Simulation summary

sodium tetrathiotantalate in I-42m, No. 121; r²SCAN+D3(BJ)-ATM; mh* (harmonic average over directions): 2.185 m_0
Cu2ZnSiS4 in Pmn21, +1.5% biaxial strain in the (001) plane; PET-MAD-S 1.6 (machine-learned potential); V/N: 18.3 Å3/atom; vs measured: unstrained Cu2ZnSiS4 (Pmn21): volume = 18.26 Å³/atom (296 K, diffraction)
In4GeSb2Se in I-42m, No. 121; r²SCAN+rVV10+SOC; E_form: -0.24 eV per atom
CuAl2-type NiZr2, +1.5% axial strain in the [110] direction; EAM (force field); V/N: 17.9 Å3/atom; vs measured: unstrained NiZr2 (I4/mcm): volume = 18.47 Å³/atom (diffraction)
ordered Hf0.5Zr0.5Zn in P4/mmm, No. 123; PET-OMAD-S (machine-learned potential) (remark: without LO-TO splitting); top zone-centre optical mode: 185 cm⁻¹
CuPd3 in Pmm2, No. 25; PET-OMAD-S (machine-learned potential); GH: 51.16 GPa; E_VRH: 140.4 GPa; νH: 0.372; speed of sound (longitudinal, polycrystalline): 4.690 km/s; vt (polycrystal): 2.114 km/s; Debye temperature from elastic constants: 295.3 K
InRhLi2 in F-43m, No. 216, in the Li2AgIn lattice; GGA-PBEsol; room-temperature resistivity: 10.1 micro-ohm cm
calcium fluorotitanate in Fm-3m, No. 225; r2SCAN meta-GGA; V/N: 17.5 Å3/atom; vs measured: CaTiF6 (R-3m): volume = 16.99 Å³/atom (diffraction)